DFT results

1. Cs2Al2Sb2O7 in P-3m1: r2SCAN bulk modulus 46 GPa
2. rock-salt calcium telluride: r²SCAN+rVV10 bulk modulus 42 GPa; vs measured: bulk modulus 41.8 GPa (high-pressure X-ray diffraction)
3. NdRhIn2 in Cmcm: PBEsol bulk modulus 94 GPa
4. V5Cr4Ru in P4/mmm: r2SCAN bulk modulus 154 GPa